Task: estimate the r2SCAN result for Sc3GaP4 (space group Pm, monoclinic).
Answer: volume 22.4 Å3/atom

Q: What does r2SCAN-L give for CsCl-type CoGa (+1% biaxial strain in the (111) plane)?
A: The volume is 11.8 Å3/atom.
In experiments on unstrained CoGa (Pm-3m), the volume is 11.98 Å³/atom (diffraction).

Q: What does r2SCAN give for ScPtGa (space group P-62m, hexagonal)?
A: The volume is 17.2 Å3/atom.

Q: What does optB88-vdW give for YRu (space group P6_3/mmc, hexagonal)?
A: The volume is 22.9 Å3/atom.

Q: What does HSE06 give for Ta2Ti2Ir3Rh (space group Fmmm, orthorhombic)?
A: The volume is 15.3 Å3/atom.

Q: What does PBEsol give for Gd2MnFe2 (space group Immm) (at 5 GPa)?
A: The volume is 16.3 Å3/atom.

Task: estimate the r2SCAN+rVV10 result for Ti3Ir2NiAl3 (space group P-62m).
Answer: volume 14.6 Å3/atom

Task: estimate the PBEsol result for MgZnAg2 (space group Fm-3m).
Answer: volume 16.2 Å3/atom
In experiments on it, the volume is 16.78 Å³/atom (diffraction).

Q: What does optPBE-vdW give for Hf3Se4Te2 (space group P3m1, trigonal)?
A: The volume is 28.1 Å3/atom.

Task: estimate the PBEsol result for ScAl2N3 (space group I-4m2, tetragonal) (+1% uniaxial strain along [001]).
Answer: volume 11.7 Å3/atom

Q: What does PBEsol give for CdSnAsSb (space group R3m, rhombohedral) (+1.5% uniaxial strain along [0001])?
A: The volume is 31.2 Å3/atom.

Q: What does PET-OMAD-S (machine-learned potential) give for chalcopyrite CuAlTe2 (at 0.5 GPa)?
A: The volume is 26.7 Å3/atom.

Task: estimate the PET-MAD-S 1.6 (machine-learned potential) result for Ba2Al4Si3As (space group P-4m2, tetragonal).
Answer: volume 22.1 Å3/atom

Task: estimate the MACE-MPA-0 (machine-learned potential) result for ScAl4N5 (space group I-4m2).
Answer: volume 11.4 Å3/atom

Task: estimate the r2SCAN+SOC result for KRbLaSbSe4 (space group P2/m).
Answer: volume 32.0 Å3/atom

Task: estimate the r2SCAN result for Cd4MgSeTe4 (space group R3m).
Answer: volume 33.6 Å3/atom

Task: estimate the MACE-MPA-0 (machine-learned potential) result for BaPdZn2 (space group R-3m, rhombohedral).
Answer: volume 25.1 Å3/atom

Q: What does LDA give for KSrSb (space group F-43m)?
A: The volume is 39.6 Å3/atom.

Q: What does OFR2 give for TaNb4N5 (space group Amm2)?
A: The volume is 10.8 Å3/atom.

Task: estimate the r2SCAN result for ordered Mg0.5Cd0.5O (space group Pmmn, orthorhombic).
Answer: volume 11.3 Å3/atom

Q: What does PBEsol give for Ag2TaAsO6 (space group P-1)?
A: The volume is 14.4 Å3/atom.

Q: What does HISS give for CaLa2Li3 (space group P4/mmm, tetragonal)?
A: The volume is 31.5 Å3/atom.

Q: What does r2SCAN+D3(BJ)-ATM give for Nb2Zn (space group I4/mcm, tetragonal)?
A: The volume is 16.6 Å3/atom.

Task: estimate the HSE06 result for Sn2C3Si3 (space group Cmm2, orthorhombic).
Answer: volume 15.6 Å3/atom

Q: What does r2SCAN give for NaCaBi (space group F-43m, cubic)?
A: The volume is 34.9 Å3/atom.

Task: estimate the PET-MAD-S 1.6 (machine-learned potential) result for LuVN2 (space group P63/mmc).
Answer: volume 10.6 Å3/atom

Task: estimate the r2SCAN-L result for Ag2In (space group Cmcm, orthorhombic).
Answer: volume 19.4 Å3/atom

Q: What does BEEF-vdW give for Cu2SiTe2S (space group Cm, monoclinic)?
A: The volume is 24.0 Å3/atom.

Task: estimate the rigid-ion Morse (force field) result for ordered ZnSn0.5Si0.5O3 (space group R3, rhombohedral) (+3.6% biaxial strain in the (11-20) plane).
Answer: volume 10.3 Å3/atom

Q: What does PET-OMat-S (machine-learned potential) give for RuSi (space group Pnma, orthorhombic)?
A: The volume is 13.6 Å3/atom.

Q: What does r2SCAN give for Y2SbTe (space group R3m, rhombohedral)?
A: The volume is 30.1 Å3/atom.

Task: estimate the r2SCAN result for Co4N (space group Pm-3m) (+2% uniaxial strain along [111]).
Answer: volume 10.2 Å3/atom